First-principles data

At the r2SCAN+rVV10 level, ScBiS$_{2}$ in C2/c, No. 15 shows a density of 5.41 g/cm³, an energy above competing phases of 42 meV/atom, a cohesive energy of 4.66 eV/atom and a states at Fermi level of 0.13 per eV per atom. At the r2SCAN meta-GGA level, Mg$_{6}$Ce$_{2}$Si$_{3}$ in P-62m, No. 189 shows a formation energy of -0.33 eV per atom. According to r2SCAN meta-GGA, Ir$_{2}$Ni$_{8}$Ge(51-1) in C2/m, No. 12 has a surface energy of 1.98 J/m². According to G0W0 from r2SCAN, ordered Sc$_{0.5}$Al$_{0.5}$N in Pna2$_{1}$, No. 33 has a computed band gap by G0W0 of 4.82 eV. According to r2SCAN meta-GGA, Al$_{8}$Ga$_{8}$Ag$_{16}$OSe$_{31}$ in P1, No. 1 has a magnetic moment of 0.00 μB per atom. According to r2SCAN meta-GGA, YMg4Ga2 in Cmmm has a formation energy of -0.30 eV per atom. At the r2SCAN+rVV10 level, SnCd$_{2}$Pm in P4/mmm, No. 123 shows a formation energy of -0.52 eV per atom. According to r2SCANh, CaMg15Ta8N24 in P1 has a magnetic moment of 0.00 μB per atom. According to r2SCAN meta-GGA, the (10-11) surface of Mn10Sn3Ge3 in P-62m has a surface energy of 0.91 J/m². At the GGA-PBEsol level, Sc$_{3}$SbSe$_{2}$(131) in C2/c, No. 15 shows a work function of 3.54 eV. According to r2SCAN meta-GGA, ZrLu$_{2}$CaN$_{4}$ in Cmmm, No. 65 has a formation energy of -1.91 eV per atom. At the r2SCAN meta-GGA level, the (101) surface of NaAg8Al4 in I4/mmm shows a surface energy of 0.97 J/m². At the GGA-PBEsol level, Rh$_{3}$Ni$_{3}$MgP$_{4}$(11-22) in P-6m2, No. 187 (without spin polarization) shows a surface energy of 1.46 J/m². According to r2SCAN+rVV10, manganese tungstate (MnWO4) in P2/c has a bulk modulus of 145 GPa. Experimentally, it has a bulk modulus of 131 GPa (single crystal, high-pressure single-crystal diffraction of Macavei and Schulz). According to r2SCAN meta-GGA, Ga$_{2}$Fe$_{5}$Si in P4/mmm, No. 123 has a mean surface energy of the equilibrium shape of 1.53 J/m², a share of the equilibrium shape on its main form of face of 35 %, a flatness of the equilibrium shape of 1, an elongation of the equilibrium shape of 1.082, a sphericity of the equilibrium shape of 0.94 and a formation energy of a 5 nm particle of 0.117 eV per atom. At the BEEF-vdW, on RPBE's structures level, CoMo$_{2}$B$_{2}$(112) in Immm, No. 71 shows an adsorption energy of H by BEEF-vdW of -0.65 eV, an adsorption energy of CO by BEEF-vdW of -1.66 eV and an adsorption energy of H less that of CO by BEEF-vdW of 1.01 eV. At the DD-RSH-CAM with spin-orbit coupling level, β-BiCsS$_{2}$ in P2$_{1}$/c, No. 14 shows a computed excess of the least direct gap over the band gap by DD-RSH-CAM of 0.19 eV. At the r2SCAN+U level, spinel ZnIn2O4 in Fd-3m shows an elongation of the equilibrium shape of 1, a flatness of the equilibrium shape of 1, a mean surface energy of the equilibrium shape of 1.27 J/m², a formation energy of a 5 nm particle of -1.713 eV per atom and a sphericity of the equilibrium shape of 0.946. According to r2SCAN meta-GGA, CsCl-type CsF(100) in Pm-3m, No. 221 (remark: perhaps lowered by a distortion) has a surface energy of 0.24 J/m². According to r2SCAN meta-GGA, Mo$_{6}$NiTe$_{8}$ in P1, No. 1 has a volume of 24.7 Å³ per atom. At the r2SCANh level, Mg16Ti7GeO32 in C2 shows a magnetic moment of 0.00 μB per atom. According to r2SCAN meta-GGA, ordered GdI$_{0.5}$Cl$_{2.5}$ in Pm, No. 6 has a volume of 29.0 Å³ per atom. According to r2SCAN+rVV10, the (10-1) surface of Nb2S3 in P21/m has a surface energy of 0.44 J/m². At the r2SCAN+rVV10 level, Tb$_{4}$TlSe$_{3}$ in I4/mmm, No. 139 (remark: 4f moments left out) shows a magnetic moment of 0.00 μB per atom. According to r2SCAN+U, Ni$_{2}$Gd$_{2}$O$_{5}$ in P4/mmm, No. 123 has a magnetic moment of 0.00 μB per atom. According to r2SCAN meta-GGA, Sn$_{7}$FeBa$_{24}$O$_{40}$ in C2, No. 5 has a volume of 19.0 Å³ per atom. According to the study of a defect (r2SCAN, against HSE06's band edges), Sc on Cu's site in Cu2HgGeTeS3 in Cm has a defect's formation energy in mid-gap, under the growth that favours it of 1.57 eV. At the r2SCAN+rVV10 level, fcc Ca(100) shows a work function of 2.84 eV. Experimentally, Ca (Fm-3m) has a work function of 2.87 eV. At the r2SCAN+U level, Mo$_{3}$Gd$_{2}$O$_{12}$ in C2/c, No. 15 shows an elongation of the equilibrium shape of 1.33, a flatness of the equilibrium shape of 1.13, a share of the equilibrium shape on its main form of face of 36 %, a mean surface energy of the equilibrium shape of 0.56 J/m², a formation energy of a 5 nm particle of -2.541 eV per atom and a sphericity of the equilibrium shape of 0.91. According to r2SCAN meta-GGA, Pd$_{3}$Mo in R-3m, No. 166 has a density of 11.51 g/cm³, an energy above competing phases of 54 meV/atom, a cohesive energy of 4.51 eV/atom and a states at Fermi level of 1.17 per eV per atom. At the r2SCAN meta-GGA level, the (100) surface of YAl in Pm-3m shows a surface energy of 1.44 J/m². According to r2SCAN meta-GGA, the (01-12) surface of FeNiCuGe2 in P3m1 has a surface energy of 1.19 J/m².